Simulation summary

crystal; symmetry; case; method; remark; result; experiment
Sr4CaTe5; I4/m; -; r2SCAN+rVV10; -; E_form -2.01 eV/atom; -
orthorhombic CuGa₃P₂Se₂; #42; (010) surface plane; r2SCAN+rVV10; -; surface energy σ 1.08 J m⁻²; -
monoclinic Ba₃Pt₂O₇; #9; -; DFT-HSE06; -; calculated direct band gap 0.68 eV; -
orthorhombic HoAlO₃; #62; -; DFT-r2SCAN; -; average volume per atom 10.1 A^3/atom; volume 10.16 Å³/atom (diffraction)
ottemannite Sn₂S₃; -; -; strained cells' levels (r2SCAN, without spin-orbit coupling); -; electron deformation potential 2.1 eV; -
monoclinic Mg₂Pt₂Ga; #15; -; DFT-r2SCAN; -; "current spin polarisation (positive for majority spin) 0.00 %; ωp,min over all directions 3.05 eV; largest principal value of the plasma frequency tensor 5.29 eV; ρλ figure of merit 24.4 10⁻¹⁶ Ω m²; ρ0λ along the optimal transport axis 15.1 10⁻¹⁶ Ω m²; resistivity–mean free path product along the least favorable axis 36.0 10⁻¹⁶ Ω m²"; -
orthorhombic Tb₄O₄S₃; #38; gap: own, wavelength: 589, thickness: 500; r2SCAN with independent particles and r2SCANh's gap, at 589 nm; 4f levels left out; "refractive index at 589 nm (for photon energies below the direct gap) 2.418; birefringence Δn at 589 nm for a photon energy below the direct gap 0.603"; -
Pb2Te3; C2/c; temperature: 600, carriers: holes, doping: 19; AMSET, without screening, in r2SCAN with spin-orbit coupling; -; AMSET thermopower at 600 K for 10¹⁹ cm⁻³ hole doping 272 uV/K; -
orthorhombic Ba₂GeSe; #63; -; DFT-r2SCAN; -; net magnetic moment μ 0.00 Bohr magnetons per atom; -
rhombohedral Al₆C₃N₂; #166; -; r2SCAN+rVV10; -; "mass per unit volume 3.16 g/cm³; decomposition energy ΔEd (compound minus competing phases) 56 meV atom⁻¹; cohesive energy (E_coh) 5.71 eV/atom"; density 3.04 g/cm³
BiMg2O2(PO4); Cmcm; (201) surface; DFT-r2SCAN; -; surface energy σ 1.01 J m⁻²; -
Ag3SbS4; Pmn21; -; DFT-HSE06; -; calculated electronic band gap 1.18 eV; -